rock-salt PbSe; PBEsol0; calculated direct band gap 1.385 eV [observed: smallest direct gap 0.29 eV (rocksalt, 300 K, direct)]
CrCl₃, sheet; HSE03; calculated direct band gap 3.816 eV; maximum atom-resolved spin moment 2.982 μ_B
ZrSrO₃ [P4mm]; GW (G₀W₀@LDA); calculated direct band gap 5.640 eV
GaIn₃Se₄ [P3m1], uniaxially strained by +0.5% along [0001]; PBE0@PBE; calculated direct band gap 1.669 eV
cubic Sc₂O₃ [Ia3̄]; HSEsol; calculated direct band gap 5.651 eV [observed: band gap 6.0 eV (cubic)]
rock-salt RbBr [Fm-3m], -1.5% biaxial strain in the (110) plane; PBE; calculated direct band gap 4.211 eV [observed: unstrained RbBr (Fm-3m): band gap 7.7 eV (single crystal)]
orthorhombic SiSe2 [Ibam], +1% biaxial strain in the (100) plane, other dimensions held; HSE06@PBE; calculated direct band gap 2.926 eV
Y2Ni2SiTe [R3m], -2% biaxial strain in the (0001) plane; LDA; calculated direct band gap 0.730 eV
InB₃N₄ [Pmm2], under 1.5 GPa pressure; LDA (remark: doubtful: the gap is so narrow that the bands may be crossed or inverted); calculated direct band gap 0.080 eV
ScInAlN3 [P3m1], -4.5% uniaxial strain along [1-100]; GW (G₀W₀@PBE); calculated direct band gap 3.210 eV
BeCd₂MgS₄ [P3m1]; PBE; calculated direct band gap 1.730 eV
NbAgO₃ [Pm3̄m], constrained to the NaNbO₃ lattice; HSE06@PBE; calculated direct band gap 3.652 eV [observed: unstrained NbAgO3 (Pbcm): band gap 2.8 eV (polycrystal, UV-vis absorption)]
AlInO₃ [R32], biaxially strained by -0.8% in the (112̄0) plane; PBEsol; calculated direct band gap 2.820 eV
α-PbCsBr₃, biaxially strained by +1% in the (111) plane; HSE06; calculated direct band gap 2.310 eV
cubic perovskite CaHfO3 [Pm-3m]; AM05; calculated direct band gap 3.911 eV
Bi₄Te₃SSe₂ [Pm], uniaxially strained by -2% along [001]; PBEsol+D3(BJ); calculated direct band gap 0.490 eV
Na₃AsSe₄ [I4̄3m]; GW (G₀W₀@PBE); calculated direct band gap 1.657 eV
ZnHgCd₂S₄ [P3m1], biaxially strained by +1.6% in the (0001) plane; HSE06@PBE; calculated direct band gap 1.582 eV
ZnPbS₂ [P3m1]; HSE06@PBE; calculated direct band gap 2.204 eV
Al₂GaInO₆ [Cm], +4.5% biaxial strain parallel to (010), zero out-of-plane strain; PBE0@PBE; calculated direct band gap 4.565 eV
GaInN₂ [Cm]; HSE06@PBE; calculated direct band gap 1.514 eV [observed: In0.5Ga0.5N (alloy, wurtzite, P63mc): band gap 1.75 eV (film, 295 K, optical absorption)]
AuK₅As₂ [P6₃/mmc], biaxially strained by +1.6% in the (101̄0) plane; HSE06@PBE; calculated direct band gap 0.953 eV
Al₆ZnSiN₈ [Pm], biaxially strained by -1.5% in the (010) plane; PBEsol+D3(BJ); calculated direct band gap 3.850 eV
ZrHfPb₂O₆ [I4mm], biaxially strained by -1% in the (110) plane; r²SCAN; calculated direct band gap 3.015 eV
10H-SiC [P3m1], uniaxial [11̄00] strain of +2%, laterally clamped; PBE0@PBE; calculated direct band gap 4.739 eV [observed: unstrained SiC (3C, F-43m): smallest direct gap 6.0 eV (298 K)]
Pb4S3Se [R-3m]; PBE; calculated direct band gap 0.472 eV
MoW₃O₁₂ [P4]; PBEsol; calculated direct band gap 0.706 eV
GaAl6P7 [R3m], +3% uniaxial strain along [1-100], other dimensions held; PBEsol; calculated direct band gap 1.803 eV
ZrGeTe₄ [Cmc2₁]; PBE0@PBE; calculated direct band gap 1.362 eV
A-type Y2O3 [P-3m1]; GW (G₀W₀@PBE); calculated direct band gap 6.051 eV [observed: Y2O3 (Ia-3): band gap 5.6 eV (approximate)]
MgCdTe₂ [P3m1], biaxially strained by -1.6% in the (0001) plane; HSE06@PBE; calculated direct band gap 2.140 eV
SnTiSrBaO₆ [F4̄3m], -4.5% biaxial strain parallel to (001), zero out-of-plane strain; HSE06+D3(BJ)-ATM; calculated direct band gap 5.381 eV